1. orthorhombic ZnBe2Br6 [C222]: SevenNet-l3i5 (machine-learned potential) (remark: without LO-TO splitting) highest-frequency Γ mode without LO–TO splitting 555 cm-1
2. CdI2-type HfSe2, -1.5% biaxial strain in the (0001) plane: PBE+D3(BJ) (remark: without LO-TO splitting) highest-frequency Γ mode without LO–TO splitting 226 cm-1
3. rutile GeO2, -3% biaxial strain in the (001) plane, other dimensions held: DFT (PBE) (remark: without LO-TO splitting) highest-frequency Γ mode without LO–TO splitting 864 cm-1; vs observed: unstrained GeO2 (rutile, P42/mnm): highest zone-centre phonon 870 cm⁻¹ (B2g Raman)
4. Sr4MgCr3O10 [I-4m2]: CHGNet 0.3.0 (machine-learned potential) (remark: without LO-TO splitting) highest-frequency Γ mode without LO–TO splitting 563 cm-1
5. anatase TiO2 [I41/amd], -2% uniaxial strain along [001]: PET-OMAD-S (machine-learned potential) (remark: without LO-TO splitting) highest-frequency Γ mode without LO–TO splitting 603 cm-1; vs observed: unstrained TiO2 (anatase, I41/amd): highest zone-centre phonon 639 cm⁻¹ (powder, Raman)
6. MnFe2PtCo8 [Pmm2]: PET-OMat-S (machine-learned potential) (remark: without LO-TO splitting) highest-frequency Γ mode without LO–TO splitting 275 cm-1
7. CoCu [R-3m]: SevenNet-0 (machine-learned potential) (remark: without LO-TO splitting) highest-frequency Γ mode without LO–TO splitting 251 cm-1
8. GaTaAs2Br2 [Pm]: PBE+D3(BJ) (remark: without LO-TO splitting) highest-frequency Γ mode without LO–TO splitting 267 cm-1
9. rhombohedral MgGaAlSe4 [R3m]: DFT (PBE) (remark: without LO-TO splitting) highest-frequency Γ mode without LO–TO splitting 328 cm-1
10. rhombohedral ordered PbSe0.5Te0.5 [R-3m], +0.5% biaxial strain in the (0001) plane: DFT (PBE) (remark: without LO-TO splitting) highest-frequency Γ mode without LO–TO splitting 117 cm-1
11. RhNiAl2 [P4/mmm], at 3 GPa: DFT (PBE) (remark: without LO-TO splitting) highest-frequency Γ mode without LO–TO splitting 396 cm-1
12. orthorhombic W6Ta [Fmmm]: EAM (force field) (remark: without LO-TO splitting) highest-frequency Γ mode without LO–TO splitting 231 cm-1
13. hexagonal TiSiC2 [P63mc]: DFT (PBE) (remark: without LO-TO splitting) highest-frequency Γ mode without LO–TO splitting 782 cm-1
14. InI3, sheet: DFT (PBEsol) (remark: without LO-TO splitting) highest-frequency Γ mode without LO–TO splitting 183 cm-1
15. tetragonal GaScZnC2 [P-4m2]: SevenNet-0 (machine-learned potential) (remark: without LO-TO splitting) highest-frequency Γ mode without LO–TO splitting 563 cm-1
16. rock-salt TiC [Fm-3m], at 2.5 GPa: GFN1-xTB (tight binding) (remark: without LO-TO splitting) highest-frequency Γ mode without LO–TO splitting 390 cm-1
17. tetragonal AlZn2CuSe4 [I-42m]: DFT-LDA (remark: without LO-TO splitting) highest-frequency Γ mode without LO–TO splitting 353 cm-1
18. Rh2Ni3Al10 [P4/mmm], +4.5% biaxial strain in the (001) plane: DFT (PBEsol) (remark: without LO-TO splitting) highest-frequency Γ mode without LO–TO splitting 417 cm-1
19. LiNbO3-type TaLiO3, +1.5% uniaxial strain along [11-20]: DFT (PBE) (remark: without LO-TO splitting) highest-frequency Γ mode without LO–TO splitting 881 cm-1
20. Mn3RhN [Pm-3m], at 3 GPa: PET-OMat-S (machine-learned potential) (remark: without LO-TO splitting) highest-frequency Γ mode without LO–TO splitting 553 cm-1
21. cubic ordered Si0.625Ge0.375 [P-43m], at 1 GPa: GFN1-xTB (tight binding) (remark: without LO-TO splitting) highest-frequency Γ mode without LO–TO splitting 422 cm-1
22. cubic VMoF6Cl2 [Fm-3m]: PET-OMat-S (machine-learned potential) (remark: not the ground state; without LO-TO splitting) highest-frequency Γ mode without LO–TO splitting 480 cm-1
23. trigonal Ga2InScO6 [P-3m1], -2% biaxial strain in the (10-10) plane: DFT (PBEsol) (remark: without LO-TO splitting) highest-frequency Γ mode without LO–TO splitting 698 cm-1
24. Sn2SSe [Pmm2], -0.5% uniaxial strain along [010]: DFT (PBEsol) (remark: without LO-TO splitting) highest-frequency Γ mode without LO–TO splitting 106 cm-1